[BLYP] BaY2ZnO5 [Pnma]: volume = 14.7 Å³ per atom [experiment: volume = 13.81 Å³/atom (diffraction)]
[vdW-DF2] sillenite Bi12GeO20: theoretical least direct gap = 2.67 eV